RuOCl2 [Immm] / PBE+D3(BJ) / lattice constant a 3.554 Å / lattice constant b 3.667 Å / lattice constant c 11.28 Å / density 4.246 g/cm³ / mean distance to the nearest neighbour 2.114 Å / mean spacing of the layers 5.641 Å; vs lab value: a = 3.52 Å (on the paper's own axes)
PdNiGe2 (110) [Pmm2], film thickness 9.7 Å / PET-OMat-S (machine-learned potential) / surface energy 0.6 J/m²
ordered PtGe0.5Si0.5, (001) slab, ~7 Å thick, indexed on the ordered crystal's axes, outermost Ge replaced by V / PBEsol / density of states within about 0.2 eV of the Fermi level 0.601 states/eV per atom / spin polarisation near the Fermi level 31.16 % / largest spin moment on one atom 1.923 μB
Ni2GeSi [P21/m] / PBE / lattice constant a 5.293 Å / lattice constant b 3.402 Å / lattice constant c 5.768 Å / density 6.974 g/cm³ / mean distance to the nearest neighbour 2.316 Å / β of the conventional cell 90.08 °
HfZrGe2O8 [Cm] / PBE (remark: doubtful: it includes the strain energy of another functional's geometry) / energy of mixing from ZrGeO4 and HfGeO4 in the C2/m structure 0.162 meV/atom
ReO3-type tungsten trioxide, F incorporated on the O sublattice (F_O), site fraction 1/24 / PBE (remark: doubtful) / substitution energy -1.6 eV
Pd2GeSi [Pmn21], (100) surface, 5.2 Å film / PBEsol / surface energy 1.4 J/m²
tetragonal tin monoxide, 2D form, 1 monolayer / PBE+D3(BJ) / electron affinity 2.4 eV; vs lab value: SnO (P4/nmm): electron affinity = 3.8 eV (printed film about 4 nm thick, UPS)
ordered Na0.5Li0.5Cl (110) [P4/mmm], film thickness 8.1 Å / r2SCAN (remark: doubtful: it includes the strain energy of another functional's geometry) / surface energy 0.2 J/m²
MgZnO2 [P3m1], (11-20) surface, 9.9 Å film / PBE+D3(BJ) (remark: doubtful: it includes the strain energy of another functional's geometry) / surface energy 1.4 J/m²
Cu3Ni [Pm-3m] / WC (remark: doubtful) / density of states within about 0.4 eV of the Fermi level 0.593 states/eV per atom
ordered Sc0.5In0.5N [C2/m] / PBE / hole mass (harmonic mean over directions) 0.724 m_e
IrCoPd2As2 [Pmn21] / LAK / density of states within about 0.4 eV of the Fermi level 0.354 states/eV per atom
PdNi (100) [Pmmn], film thickness 5.4 Å / PBE / mean distance to the nearest neighbour 2.481 Å / distance between the film's outermost nuclei 4.103 Å / shortest distance between two atoms 2.443 Å
TaVO5 (010) [P21/m], film thickness 5.6 Å / PBEsol / mean distance to the nearest neighbour 1.770 Å / distance between the film's outermost nuclei 5.481 Å / shortest distance between two atoms 1.575 Å
Sn6Ge3Pb2Si [C2] / PBE / formation energy 0.1 eV per atom